Q: What does B3PW91 give for rock-salt BaTe (-3% axial strain in the [111] direction)?
A: The theoretical smallest direct gap is 2.928 eV.

Task: estimate the HSE06@PBE result for SnCdO₂ [P2₁/m] (at the lattice parameters of SnZnO₂).
Answer: theoretical smallest direct gap 1.540 eV

Measurements on Ga2AlN3 (alloy, P63mc) find a band gap of 4.09 eV (film, photoluminescence peak).
Q: What does PBEsol give for Ga2AlN3 [Cm] (-1.5% uniaxial strain along [100])?
A: The theoretical smallest direct gap is 2.555 eV.

Task: estimate the HSEsol result for LiAlO2 [P41212] (+1% biaxial strain in the (001) plane).
Answer: theoretical smallest direct gap 6.290 eV

Q: What does LDA give for Pb₂ZrHfO₆ [P4/mmm]?
A: The theoretical smallest direct gap is 2.337 eV.

Task: estimate the GW (G₀W₀@PBE) result for Al4PAs3 [Pmm2].
Answer: theoretical smallest direct gap 2.042 eV

Q: What does HSE06@PBE give for Ga₈Te₂Se₅S [P3m1] (-1.5% [112̄0] uniaxial strain, lateral dimensions fixed)?
A: The theoretical smallest direct gap is 0.949 eV.

Task: estimate the PBE+D3(BJ)+SOC result for RbSnBr₃ [Pm3̄m] (biaxially strained by +0.5% in the (111) plane).
Answer: theoretical smallest direct gap 0.259 eV

Task: estimate the HSE06@PBE result for TlBiBr₄ [Cmmm].
Answer: theoretical smallest direct gap 1.838 eV

Task: estimate the HSE06@PBE result for Pb2MgMoO6 [I4/m] (-3% biaxial strain in the (001) plane).
Answer: theoretical smallest direct gap 3.542 eV

In the lab, Mg0.5Zn0.5O (alloy, P63mc) shows a band gap of 4.5 eV (film).
Q: What does HSE06 give for ordered Mg₀.₅Zn₀.₅O [R3̄m]?
A: The theoretical smallest direct gap is 4.497 eV.

Task: estimate the LDA result for ordered W₀.₂₅Mo₀.₇₅S₂ [P6̄m2] (biaxially strained by +2% in the (0001) plane).
Answer: theoretical smallest direct gap 1.358 eV

Q: What does LAK give for GaAlN2 [P3m1]?
A: The theoretical smallest direct gap is 3.649 eV.

Task: estimate the PBE result for La2LuAl3O9 [Cmmm] (at 2.5 GPa).
Answer: theoretical smallest direct gap 3.627 eV

Q: What does GW (G₀W₀@LDA) give for TlNbO₄ [Cmmm]?
A: The theoretical smallest direct gap is 2.501 eV.

Q: What does HSE06@PBE give for MgZn₅O₆ [P3m1] (-1% axial strain in the [11̄00] direction)?
A: The theoretical smallest direct gap is 2.791 eV.

Task: estimate the HSE06 result for HfGeSi₂O₈ [Cmm2].
Answer: theoretical smallest direct gap 4.578 eV

Task: estimate the HSE06@PBE result for MgCdSSe [P3m1].
Answer: theoretical smallest direct gap 2.660 eV

Task: estimate the LDA result for ordered WS₀.₂₅Se₁.₇₅ [Pm] (biaxially strained by +1% in the (001) plane).
Answer: theoretical smallest direct gap 1.214 eV

In the lab, unstrained CdTe (F-43m) shows a band gap of 1.5 eV (bulk).
Q: What does B3LYP+D3(BJ) give for CdTe (+1.2% axial strain in the [001] direction)?
A: The theoretical smallest direct gap is 1.859 eV.

Q: What does PBEsol give for GaAl₆N₇ [R3m] (+1% (0001) biaxial strain, out-of-plane dimension fixed)?
A: The theoretical smallest direct gap is 3.115 eV.

When SrTiO3 (cubic perovskite, Pm-3m) at ambient pressure is measured, the smallest direct gap is 3.75 eV (Γ-Γ).
Q: What does GW (G₀W₀@PBE) give for cubic SrTiO₃ (P = 8 GPa)?
A: The theoretical smallest direct gap is 3.694 eV.

Task: estimate the r²SCAN result for ordered Zr₀.₂₅Ti₀.₇₅O₂ [C222] (biaxially strained by +0.8% in the (010) plane).
Answer: theoretical smallest direct gap 2.583 eV

When unstrained YNbO4 (monoclinic fergusonite, C2/c) is measured, the band gap is 4.55 eV (powder, UV-vis diffuse reflectance).
Q: What does PBEsol give for YNbO₄ [P2₁/c] (biaxially strained by -1.2% in the (001) plane)?
A: The theoretical smallest direct gap is 2.141 eV.

Experimentally, CsCl (Pm-3m) has a band gap of 8.3 eV (CsCl type, mostly low-temperature values).
Q: What does LDA give for alpha-CsCl?
A: The theoretical smallest direct gap is 4.987 eV.

Q: What does PBEsol give for CdZn2S2Te [Imm2] (on the lattice of MgZn2S2Te)?
A: The theoretical smallest direct gap is 0.595 eV.

Q: What does RPBE give for In2Ga4ScAlSe12 [P1] (+1.5% biaxial strain in the (010) plane)?
A: The theoretical smallest direct gap is 0.906 eV.

Q: What does PBE give for Pb₃SnTi₂O₉ [Cm]?
A: The theoretical smallest direct gap is 2.507 eV.

Task: estimate the PBE0@PBE result for cubic Rb₂SnBr₆ (+3% (110) biaxial strain, out-of-plane dimension fixed).
Answer: theoretical smallest direct gap 3.096 eV

Q: What does PBE give for ScInGaN3 [P-3m1]?
A: The theoretical smallest direct gap is 1.159 eV.

Task: estimate the GW (G₀W₀@PBE) result for ordered Ge₀.₅Si₀.₅O₂ [Cmmm] (-1% axial strain in the [001] direction).
Answer: theoretical smallest direct gap 5.495 eV

Q: What does GW (G₀W₀@PBE) give for GaBN₂ [Pmm2] (P = 4.5 GPa)?
A: The theoretical smallest direct gap is 3.729 eV.